Calculated properties

DFT-PBEsol run on Pu2O2Te (P-3m1) (remark: doubtful) finished: theoretical band gap = 0.00 eV; vs measured: Pu2O2Te (I4/mmm): band gap 0.65 eV (resistivity against temperature)
DFT-PBEsol run on Cu2SnTe3 (Cm), Cm order finished: theoretical band gap = 0.00 eV
DFT-PBEsol run on Ge2Si7C (Imm2, no. 44) finished: formation energy = 0.21 eV per atom
OFR2 run on strontium ruthenium aluminum oxide Sr2RuAlO6 (Fm-3m, no. 225) (remark: not the ground state) finished: magnetic moment = 0.29 μB per atom
revTPSS run on HgZn5S5Se (P3m1, no. 156) finished: theoretical band gap = 1.11 eV
BEEF-vdW run on Ru3Co2Rh3 intermetallic (Pmm2, no. 25), under 7.5 GPa finished: density of states within about 0.2 eV of the Fermi level = 1.284 states/eV per atom, spin polarisation near the Fermi level = 5.94 %, largest spin moment on one atom = 1.456 μB
DFT-r2SCAN run on barium bismuth hafnium oxide BaBi2HfO6 (R3, no. 146) finished: volume = 16.2 Å³ per atom
SevenNet-l3i5 (machine-learned potential) run on BaRhCoSn2 intermetallic (P4/nmm, no. 129) finished: lowest optical phonon at the zone centre (negative if imaginary) = 50.32 cm⁻¹
vdW-DF-C09 run on Co2Pt3Pd2 intermetallic (C2/m, no. 12), spin-unpolarized finished: density of states within about 0.4 eV of the Fermi level = 1.954 states/eV per atom
DFT-r2SCAN run on MgRh4CoGa2 (P4/mmm), +1.2% shear strain between [001] and [110] finished: density of states within about 0.2 eV of the Fermi level = 0.268 states/eV per atom, spin polarisation near the Fermi level = -20.74 %, largest spin moment on one atom = 2.293 μB, shear stress = 1.329 GPa
DFT-PBEsol run on CoAuCu4Sn6 intermetallic (P-3m1, no. 164) finished: theoretical band gap = 0.00 eV
DFT-r2SCAN run on Zn2Cd2S2SeTe (Aem2) finished: formation energy = -0.74 eV per atom
DFT-PBEsol run on ordered Cs0.5Rb0.5KPtTe2 (C2, no. 5), (010) biaxial strain, ε∥ = +1%, ε⊥ = 0 finished: energy relative to the unstrained cell = 1.520 meV/atom, mean in-plane stress, positive in tension = 0.705 GPa
vdW-DF run on ordered Cd0.4Hg0.6Se (R3m, no. 160) finished: theoretical band gap = 0.00 eV
DFT-r2SCAN run on Ta2O5 (Pbam), -1% uniaxial strain along [100] finished: volume = 17.2 Å³ per atom; vs measured: unstrained Ta2O5 (Pmmm): volume 12.73 Å³/atom (diffraction)
MACE-MPA-0 (machine-learned potential) run on gold copper oxide Au2Cu2O3 (I4_1/amd, no. 141) finished: formation energy = -0.42 eV per atom
WC run on zinc-blende magnesium telluride finished: hole mass (harmonic mean over directions) = 0.404 m_e
DFT-HSE06 run on BaVAsO6 (P-31m) finished: formation energy = -2.24 eV per atom
SevenNet-0 (machine-learned potential) run on lithium cadmium tin sulfide Li2CdSnS4 (I-42m, no. 121) finished: shear modulus (Hill average) = 15.13 GPa, Young's modulus (Hill average) = 39.50 GPa, elastic constant C11 = 49.85 GPa, elastic constant C12 = 32.00 GPa, elastic constant C13 = 25.61 GPa, elastic constant C33 = 41.19 GPa
DFT-HSE06 run on thallium nickel rhodium chloride TlNiRhCl6 (P-31m, no. 162) finished: largest spin moment on one atom = 1.640 μB
DFT-r2SCAN run on Ti3Mo2Cu intermetallic (P4/mmm, no. 123) finished: elastic constant C33 = 237.7 GPa, elastic constant C44 = 9.40 GPa, Poisson's ratio (Hill average) = 0.425
DD-r2SCANH run on ordered NaAl0.5Ga0.5S2 (C2, no. 5) finished: theoretical band gap = 4.72 eV
DFT-r2SCAN run on Ba4SbTe2I (I4/mmm) finished: lattice constant a = 7.076 Å, lattice constant c = 14.30 Å, density = 4.885 g/cm³, mean distance to the nearest neighbour = 3.476 Å
AM05 run on BaCuZn2 (Cmcm) finished: theoretical band gap = 0.00 eV